First-principles data

* 4H-ZnS, relaxed from P63mc: DFT (r2SCAN) energy difference ΔE with respect to the R3m phase 0.26 meV per atom
* orthorhombic TaNbMo2 (space group Cmm2, No. 35): RPBE density of electronic states g(E) within roughly 0.2 eV on either side of the Fermi level 0.642 states/eV per atom, average band velocity magnitude at EF 6.138 10⁵ m/s
* tetragonal MnCdO2 (space group P4/mmm, No. 123): DFT (PBE) (remark: not the ground state) theoretical density 6.585 g/cm^3, nearest-neighbor distance averaged over all atoms 2.325 angstrom, cell parameter a 3.288 angstrom, lattice parameter c 4.650 angstrom, Mn-site bond length averaged over the 6 nearest neighbours 2.325 angstrom
* rock-salt ScAs: BLYP atomic volume 21.6 Å³/atom [experimental value: volume = 20.39 Å³/atom (diffraction)]
* tetragonal TiCo2Ga (space group P4/mmm, No. 123): MACE-MPA-0 (machine-learned potential) (remark: without LO-TO splitting) ω_max(Γ) 255 cm-1
* GaAlN2 (space group P3m1), at 7.5 GPa: GW (G0W0 from PBE) calculated Eg 4.46 eV
* cubic LiY2Pt (space group Fm-3m, No. 225): DFT (PBEsol) density of electronic states g(E) within roughly 0.2 eV on either side of the Fermi level 0.770 states/eV per atom, average band velocity magnitude at EF 3.144 10⁵ m/s
* NiAuCo2In2 (space group P3m1): WC density of electronic states g(E) within roughly 0.2 eV on either side of the Fermi level 0.880 states/eV per atom, spin polarization near EF -45.44 %, maximum local spin moment 0.979 μB
* W2S3Se, sheet, -1% uniaxial strain in its plane, at right angles to a shortest lattice vector: hybrid DFT (HSE06) calculated Eg 2.49 eV
* hexagonal PbSn (space group P63/mmc, No. 194): WC (remark: without LO-TO splitting) ω_max(Γ) 106 cm-1
* orthorhombic Ba3SrSn4O12 (space group Pmm2, No. 25), under uniaxial strain of +2.4% in the [100] direction: DFT (PBEsol) atomic volume 14.0 Å³/atom
* rhombohedral NbReS2Se2 (space group R3m, No. 160): PBE+D3(BJ) atomic volume 18.6 Å³/atom
* orthorhombic SnGeN2 (space group Ima2, No. 46), -3% biaxial strain parallel to (010): DFT (PBEsol) electron effective mass m* 0.26 m0
* SrSc2SnO6 (space group R32): SevenNet-0 (machine-learned potential) lowest zone-center optical phonon frequency (negative if imaginary) -184.1 cm-1
* Li2AuGe (space group F-43m), +1.6% uniaxial strain along [001]: PET-OMAD-S (machine-learned potential) strain energy 0.300 meV per atom, longitudinal stress in uniaxial tension (+) or compression (−) 0.392 GPa
* TiHfCSi (space group R3m), at 6 GPa: rev-vdW-DF2 density of electronic states g(E) within roughly 0.2 eV on either side of the Fermi level 0.378 states/eV per atom, average band velocity magnitude at EF 5.025 10⁵ m/s
* rhombohedral SiSn (space group R-3m, No. 166): DFT (r2SCAN) density of electronic states g(E) within roughly 0.2 eV on either side of the Fermi level 0.199 states/eV per atom
* AgCu2Al (space group R-3m): EAM (force field) atomic volume 14.6 Å³/atom
* orthorhombic Hf2RuNi (space group Cmmm, No. 65): DFT (PBE) density of electronic states g(E) within roughly 0.4 eV on either side of the Fermi level 0.698 states/eV per atom
* rhombohedral GeSi3 (space group R3m, No. 160): DFT-LDA (remark: without LO-TO splitting) ω_max(Γ) 502 cm-1 [experimental value: Si0.75Ge0.25 (diamond-type random alloy, Fd-3m): highest zone-centre phonon = 502 cm⁻¹ (film, 300 K, Raman scattering)]
* orthorhombic SrSnO3 (space group Cmcm, No. 63): DFT (PBE) lowest zone-center optical phonon frequency (negative if imaginary) 86.43 cm-1, direction-averaged optical dielectric constant 4.357, mean long-wavelength refractive index 2.087
* monoclinic AgCu2Sn (space group Pm, No. 6), under uniaxial strain of +1.6% in the [010] direction: DFT (r2SCAN) atomic volume 15.8 Å³/atom
* monoclinic Hf3Zr2TiN6 (space group C2/m, No. 12), under uniaxial strain of +3.6% in the [001] direction: DFT (r2SCAN) first-shell Hf bond distance (max.) 2.325 angstrom, average lateral strain -0.893 %
* cubic perovskite PbTiO3: HSEsol calculated Eg 2.73 eV
* Co (space group Fm-3m): PW91 density of electronic states g(E) within roughly 0.2 eV on either side of the Fermi level 1.128 states/eV per atom, average band velocity magnitude at EF 3.794 10⁵ m/s, spin polarization near EF -73.62 %, maximum local spin moment 1.665 μB [experimental value: Co (cubic close-packed (fcc), nanocrystalline, Fm-3m): ordered moment = 1.8 μB (film, 21.6 nm, for Co, 300 K, SQUID magnetometry)]
* rhombohedral Ba2OS (space group R-3m, No. 166), +2% biaxial strain parallel to (0001): DFT (PBEsol) lowest zone-center optical phonon frequency (negative if imaginary) 64.41 cm-1, direction-averaged optical dielectric constant 4.864, mean long-wavelength refractive index 2.205, extraordinary minus ordinary refractive index 0.000
* tetragonal TaTiNb2Cu4 (space group P4mm, No. 99): DFT (PBEsol) atomic volume 14.6 Å³/atom
* hexagonal LaNiLi (space group P-62m, No. 189), under uniaxial strain of -3.6% in the [0001] direction: DFT (PBEsol) calculated Eg 0.00 eV
* GeBi3SbS7 (space group P3m1): DFT (r2SCAN) electron effective mass m* 0.25 m0
* Ru2GeSi (space group Pmn21), on the lattice of Ni2GeSi: DFT (r2SCAN) density of electronic states g(E) within roughly 0.2 eV on either side of the Fermi level 0.718 states/eV per atom
* monoclinic BaPO3 (space group P21/c, No. 14), under uniaxial strain of +1.5% in the [100] direction: HSE06@PBE calculated Eg 6.60 eV
* orthorhombic WVO4 (space group Cmmm, No. 65), under uniaxial strain of +0.5% in the [010] direction: DFT (PBE) first-shell O bond distance (max.) 2.027 angstrom, average lateral strain -0.086 %